DFT results

Compound, Symmetry, Case, Theory, Result, observed
Sc3RuC4, Immm, -, DFT (LDA), computed E_g 0.0 eV, -
Ba3PbO, Pm-3m, on the lattice of Sr3PbO, DFT-r2SCAN, bulk modulus 79 GPa, -
ordered In0.5Ga0.5P0.25Sb0.25As0.5, C2, at 6 GPa, DFT-PBE, maximum first-shell bond length around antimony 2.745 Å; volumetric change -8.835 %, -
LaPb3, Pm-3m, -, DFT-PBEsol, atomic volume 29 Å³/atom, volume 30.16 Å³/atom (diffraction)